DFT results

Task: estimate the DFT-LDA result for NiSi2 in Fm-3m (-2% uniaxial strain along [111]).
Answer: volume per atom 12.7 Å³/atom
Experimentally, unstrained NiSi2 (Fm-3m) has a volume of 13.17 Å³/atom (diffraction).

Task: estimate the DFT (PBEsol) result for LuAgS$_2$ in I4$_1$/amd.
Answer: volume per atom 20.2 Å³/atom